[GGA-PBE] NbZrC2 (space group No. 166): volume = 12.0 Å^3/atom
[GGA-PBEsol] ordered GaAs0.5Sb0.5 (space group No. 8): volume = 20.6 Å^3/atom
[r²SCAN] zinc-blende CdSe (space group F-43m), at 6 GPa: volume = 26.4 Å^3/atom [expt.: CdSe (P63mc) at ambient pressure: volume = 28.05 Å³/atom (diffraction)]
[PBE+D3(BJ)] CuC5N3H4S (space group No. 4), +1% (001) biaxial strain: maximum first-shell bond length around copper = 1.992 Å, ε⊥ (normal to the (001) plane) = -1.030 %
[PBEsol+SOC] TiBr2, 2D sheet, +2.4% uniaxial strain along the shortest lattice vector: conduction band minimum below the vacuum level = 4.20 eV
[GGA-PBE] ErNi9Al2 (space group P4/mmm): unit-cell parameter a = 3.683 Å, lattice constant c = 10.71 Å
[GGA-PBEsol] Ti3HfC3N (space group No. 160), -0.5% (0001) biaxial strain: DOS near EF (about ±0.2 eV) = 0.179 states/eV per atom, energy relative to the unstrained structure = 1.017 meV/atom, mean in-plane stress σ∥ (positive = tensile) = -3.029 GPa
[r²SCAN] Ca3BN2Br3 (space group R32), +2% biaxial strain in the (0001) plane: ε⊥ (normal to the (0001) plane) = -1.444 %
[PET-OMAD-S (machine-learned potential)] KHF2 (space group No. 140), -1.2% (110) biaxial strain: volume = 13.1 Å^3/atom [expt.: unstrained KHF2 (I4/mcm): volume = 13.68 Å³/atom (diffraction)]
[rSCAN] NiRuSi (space group No. 216): volume = 13.7 Å^3/atom
[MACE-MPA-0 (machine-learned potential)] MoSiC2 (space group No. 156): volume = 11.5 Å^3/atom
[MACE-MPA-0 (machine-learned potential)] TiZrPb2O6 (space group No. 25), -1% (001) biaxial strain (remark: doubtful: it relaxed to a cell whose proportions differ from the given one's by over 8%): energy relative to the unstrained structure = 0.459 meV/atom, mean in-plane stress σ∥ (positive = tensile) = -0.481 GPa
[HSE06+D3(BJ)-ATM] ordered W0.5Mo0.5Se2 (space group No. 59): calculated E_gap = 1.27 eV [expt.: W0.5Mo0.5Se2 (monolayer, P63/mmc): optical gap = 1.65 eV (monolayer, 12 K, photoluminescence)]
[r2SCAN+D4] Mg2SbS2 (space group No. 194): formation enthalpy = -0.68 eV per atom
[GFN1-xTB (tight binding)] ordered W0.75Mo0.25S2 (space group No. 44), +1.5% shear deformation between [100] and [010] (remark: doubtful): me* = 0.88 m_e
[GGA-PBE] Rh (space group Fm-3m): calculated density = 12.16 g cm⁻³, mean distance to the closest neighbouring atom = 2.709 Å, unit-cell parameter a = 3.831 Å, average Rh-site bond length (12 nearest neighbors) = 2.709 Å [expt.: density = 12.4 g/cm³ (cubic), a = 3.803 Å (296 K, X-ray diffraction)]